Computed values

[DFT (r2SCAN)] Mg3Ga (I4/mmm): volume = 20.1 Å³/atom
[r2SCAN+rVV10] LiClO2 (C2/m): volume = 14.7 Å³/atom; vs measured: LiClO2 (P42/ncm): volume = 14.35 Å³/atom (293 K, diffraction)
[DFT (r2SCAN)] B19′ ZrCu martensite: volume = 17.4 Å³/atom
[DFT (r2SCAN)] Hg7Cd (I4/mmm), spin polarization neglected: volume = 27.0 Å³/atom
[DFT-PBE] YCd3In4 (P4/mmm): volume = 24.7 Å³/atom
[DFT (r2SCAN)] KAlBr4 (Pnna): volume = 34.4 Å³/atom
[DFT-PBE] cubic Laves phase ZrFe2: volume = 14.5 Å³/atom; vs measured: volume = 14.83 Å³/atom (diffraction)
[DFT (r2SCAN)] RbInO2 (R-3m): volume = 15.6 Å³/atom
[DFT (r2SCAN)] NaMgPO4 (P21/c): volume = 13.8 Å³/atom; vs measured: NaMgPO4 (P212121): volume = 10.93 Å³/atom (diffraction)
[r2SCAN+rVV10] Na2LiAuTe2 (Ibam): volume = 28.3 Å³/atom
[DFT (r2SCAN)] SrPtCd (Pnma): volume = 24.3 Å³/atom; vs measured: volume = 24.41 Å³/atom (298 K, diffraction)
[DFT (r2SCAN)] Ni3ZnGaSn (P-6m2): volume = 14.9 Å³/atom
[hybrid DFT (HSE06)] CaGeN2 (I-42d): volume = 13.2 Å³/atom
[DFT (r2SCAN)] Sn2Ta2O7 (I4_1md): volume = 13.8 Å³/atom; vs measured: Sn2Ta2O7 (Fd-3m): volume = 13.08 Å³/atom (diffraction)
[DFT (r2SCAN)] IrSbTe (P2_13): volume = 22.3 Å³/atom
[r2SCAN+rVV10] LiWO3(OH)·H2O (P1): volume = 9.4 Å³/atom
[DFT (r2SCAN)] Co3Si (Fm-3m): volume = 10.6 Å³/atom
[DFT (r2SCAN)] RbTaO3 (R-3): volume = 16.3 Å³/atom; vs measured: RbTaO3 (C2/m): volume = 16.53 Å³/atom (diffraction)
[DFT (r2SCAN)] La3Pt4Ge16 (I4/mmm): volume = 20.3 Å³/atom
[DFT (r2SCAN)] HfMo2 (P6_3/mmc): volume = 18.0 Å³/atom; vs measured: HfMo2 (Fd-3m): volume = 18.13 Å³/atom (diffraction)
[r2SCAN+rVV10] BaMgGeBi (I4/mmm): volume = 30.9 Å³/atom
[DFT (r2SCAN)] La2AlSiH3 (Amm2): volume = 16.1 Å³/atom
[DFT (r2SCAN)] Pb3GeS4 (Pm-3m): volume = 25.2 Å³/atom
[DFT (r2SCAN)] spinel Cd2SiO4: volume = 11.7 Å³/atom